Computed values

With rigid-ion Morse (force field), we obtain for K2NiF4-type Ca2GeO4 (I4/mmm, #139) (at a pressure of 5 GPa) a volume per atom of 11.4 Å3/atom. Experiment gives Ca2GeO4 (Pnma) at ambient pressure a volume of 14.46 Å³/atom (295 K, diffraction).
With PBE+D3(BJ), we obtain for MoSSe (P-6m2) a volume per atom of 18.5 Å3/atom.
Calculations on PbC2O4 (P-1, #2) ((001) in-plane biaxial strain of +1%) with rev-vdW-DF2 yield a volume per atom of 13.3 Å3/atom.
Calculations on Re4As6S3 (R3m, #160) (uniaxially strained by +1% along [11-20]) with PBEsol yield a volume per atom of 18.6 Å3/atom.